crystal & symmetry & case & theory & result & expt. \\
\hline
CoGa$_{6}$Sn$_{2}$ & P$\bar{6}$2m & - & r2SCAN & magnetization M 0.00 μB per atom & - \\
Cu7Si & P-6m2 & (30-31) surface & r2SCAN & surface formation energy 1.57 J m-2 & - \\
(103)-oriented LaPd$_{2}$GaSi surface & P4/nmm & - & r2SCAN & workfunction 3.79 eV & - \\
GeVO$_{4}$ & I4$_{1}$md & - & r2SCAN+U & volume per atom 9.6 Å^3/atom & - \\
UMn$_{4}$Al$_{8}$ & I4/mmm & - & r2SCAN & magnetization M 0.62 μB per atom & - \\
SO3 & P21/c & - & r2SCAN+rVV10 & calculated band gap E$_{g}$ 6.12 eV & - \\
tetraindium tritelluride & Pnnm & neutral missing Te atom ($\mathrm{v_{Te}}$), Te-rich & r2SCAN+rVV10 & defect formation enthalpy ΔH$_{f}$ 1.98 eV & - \\
alpha-strontium cyanamide & Pnma & - & r2SCAN+rVV10 & single-particle level of the hole polaron measured from the VBM 1.21 eV; self-trapping energy for holes 0.39 eV & - \\
(131)-oriented Fe$_{5}$Ga surface & Cmmm & - & r2SCAN & surface formation energy 2.14 J m-2 & - \\
Al$_{15}$TiW$_{8}$O$_{48}$ & P312 & - & r2SCAN & volume per atom 9.4 Å^3/atom & - \\
TaCd$_{7}$Sn$_{8}$Sb$_{8}$As$_{8}$ & P1 & - & HSE06 & calculated band gap E$_{g}$ 0.00 eV & - \\
(210)-oriented Ti$_{3}$Ge surface & I$\bar{4}$ & - & LDA & workfunction 4.24 eV & - \\
MgNi2Sb & P63/mmc & (11-20) surface, no spin & r2SCAN & workfunction 4.51 eV & - \\
La$_{4}$Ti$_{3}$O$_{12}$ & R$\bar{3}$ & - & HSE06 & calculated band gap E$_{g}$ 4.57 eV & band gap 3.95 eV (powder, diffuse reflectance onset) \\
Ca2AuN & Cmcm & - & r2SCAN & volume per atom 19.7 Å^3/atom & volume 19.89 Å³/atom (diffraction) \\
magnesium tin nitride & R$\bar{3}$m & - & r2SCAN+rVV10 & compression modulus 181 GPa & - \\